Simulation summary

Ga₂Se₅ (space group C2/m) was studied in HSE, where its calculated least direct gap equals 2.25 eV. Within HSE, ScBiO₃ (space group R3c) is found to have a calculated least direct gap of 4.36 eV and a calculated band gap with spin-orbit coupling of 3.83 eV. InCdPSe (space group R3m) was studied in HSE, where its calculated least direct gap equals 1.30 eV and its calculated band gap with spin-orbit coupling equals 1.23 eV. Ba3Fe2O6 (space group I4/mmm) was studied in HSE, where its calculated least direct gap equals 3.18 eV. SnZrO₄ (space group P2/c) was studied in HSE, where its calculated least direct gap equals 5.47 eV, its calculated band gap with spin-orbit coupling equals 5.30 eV, its density equals 6.25 g/cm³ and its energy above competing phases equals 37 meV/atom. Zr₆MnLi₂Cl₁₅ (space group I4/mmm) was studied in HSE, where its calculated least direct gap equals 2.01 eV and its calculated band gap with spin-orbit coupling equals 1.93 eV. ScSI (space group Pmmn) was studied in HSE, where its calculated least direct gap equals 2.66 eV and its calculated band gap with spin-orbit coupling equals 2.35 eV. Ca₂Ge₇O₁₆ (space group P4̄b2) was studied in PBE0, where its calculated least direct gap equals 5.85 eV, its density equals 4.65 g/cm³ and its energy above competing phases equals -15 meV/atom. In experiments on it, the optical gap is 5.5 eV (powder, diffuse reflectance). Within HSE, Ga₁₂SrO₁₉ (space group P6₃/mmc) is found to have a calculated least direct gap of 3.99 eV. In₅As₃S₃ (space group Pmm2) was studied in HSE, where its calculated least direct gap equals 1.00 eV and its calculated band gap with spin-orbit coupling equals 0.98 eV. Within r2SCAN+rVV10, LiAlGeSe4 (space group I-4) is found to have a calculated least direct gap of 2.61 eV. Within HSE, In₃YN₄ (space group Cm) is found to have a calculated least direct gap of 1.42 eV and a calculated band gap with spin-orbit coupling of 1.33 eV. Within HSE, Ag3SbSe2S2 (space group C2) is found to have a calculated least direct gap of 1.07 eV and a calculated band gap with spin-orbit coupling of 1.06 eV. calcium ferrite-type In₂SrO₄ was studied in HSE, where its calculated least direct gap equals 3.52 eV and its calculated band gap with spin-orbit coupling equals 3.46 eV. Experimentally, it has a band gap of 3.67 eV (orthorhombic, powder, diffuse reflectance) and a band gap of 3.6 eV (tunnel structure). Within HSE, Al₂Ca₃O₆ (space group R3̄) is found to have a calculated least direct gap of 4.99 eV, a density of 2.97 g/cm³ and an energy above competing phases of 69 meV/atom. In the lab, Al2Ca3O6 (Pa-3) shows a density of 3.04 g/cm³ (293 K). ZnMg₂SeS₂ (space group Cmc2₁) was studied in HSE, where its calculated least direct gap equals 3.88 eV and its calculated band gap with spin-orbit coupling equals 3.81 eV. B-type Lu₂O₃ was studied in HSE, where its calculated least direct gap equals 5.74 eV. As measured, Lu2O3 (cubic, Ia-3) has a band gap of 5.8 eV. Sc₂TeSe₂ (space group Immm) was studied in HSE, where its calculated least direct gap equals 2.06 eV and its calculated band gap with spin-orbit coupling equals 1.16 eV. In₃AsSe₃ (space group R3m) was studied in r2SCANh, where its calculated least direct gap equals 1.51 eV, its calculated band gap with spin-orbit coupling equals 1.42 eV, its density equals 5.38 g/cm³ and its energy above competing phases equals 3 meV/atom. Within HSE, GeSe (space group Cmcm) is found to have a calculated least direct gap of 1.13 eV and a calculated band gap with spin-orbit coupling of 0.75 eV. Experimentally, GeSe (Pnma) has a smallest direct gap of 1.15 eV (single crystal, room-temperature absorption) and a band gap of 1.0 eV (single crystal, optical absorption). NbRaO₂N (space group P4/mmm) was studied in HSE, where its calculated least direct gap equals 1.08 eV and its calculated band gap with spin-orbit coupling equals 0.67 eV. Within HSE, GeSeS (space group P21/c) is found to have a calculated least direct gap of 3.07 eV and a calculated band gap with spin-orbit coupling of 2.83 eV. ilmenite-type LiAsO₃ was studied in HSE, where its calculated least direct gap equals 6.23 eV, its calculated band gap with spin-orbit coupling equals 6.01 eV, its density equals 4.53 g/cm³ and its energy above competing phases equals -23 meV/atom. In experiments on LiAsO3 (C2/c), the density is 3.66 g/cm³ (single crystal, pycnometry). SnZnLi₂Se₄ (space group Pc) was studied in HSE, where its calculated least direct gap equals 2.60 eV. In the lab, it shows a band gap of 2.0 eV (powder, diffuse reflectance). AgCuHgSnSe4 (space group I-4) was studied in r2SCANh, where its calculated least direct gap equals 0.28 eV, its density equals 6.38 g/cm³ and its energy above competing phases equals 12 meV/atom. huttonite (ThSiO₄) was studied in HSE, where its calculated least direct gap equals 7.03 eV. Within HSE, CuC₂N₃H₂ (space group P1̄) is found to have a calculated least direct gap of 3.76 eV. Within HSE, Ag₃YTe₃ (space group R3̄) is found to have a calculated least direct gap of 1.77 eV. Nb2OF8 (space group C2/m) was studied in HSE, where its calculated least direct gap equals 4.84 eV and its calculated band gap with spin-orbit coupling equals 4.81 eV. GeC₆P₂H₁₈Cl₄ (space group P2₁/c) was studied in HSE, where its calculated least direct gap equals 4.30 eV. Within HSE, MgZn3O4 (space group Cm) is found to have a calculated least direct gap of 3.10 eV. In experiments on MgZn3O4 (alloy, P63mc), the band gap is 3.83 eV (film, optical absorption). Within HSE, 2H-InAgO₂ is found to have a calculated least direct gap of 2.57 eV and a calculated band gap with spin-orbit coupling of 1.66 eV. As measured, InAgO2 (3-layer polytype, R-3m) has a smallest direct gap of 3.0 eV (powder, diffuse reflectance). As measured, InAgO2 (α, delafossite, R-3m) has a band gap of 1.9 eV.